First-principles data

In₅SbAs₄ (space group R3m) / GFN1-xTB (tight binding) (remark: without LO-TO splitting) / highest zone-center phonon 233 cm⁻¹
NiFe (space group Pm3̄m) / WC / magnetic moment 1.74 μB per atom; vs observed: Fe0.5Ni0.5 (alloy, Fm-3m): saturation moment per atom = 1.69 μB (experimental value quoted from Swartzendruber et al.)
cesium hexaiodostannate(IV) double perovskite, -1% biaxial strain parallel to (001) / WC / calculated band gap 0.00 eV
Ti2TaMoSi4 (space group Pmm2) / r²SCAN (remark: doubtful: it relaxed to a cell whose proportions differ from the given one's by over 8%) / formation energy -0.37 eV per atom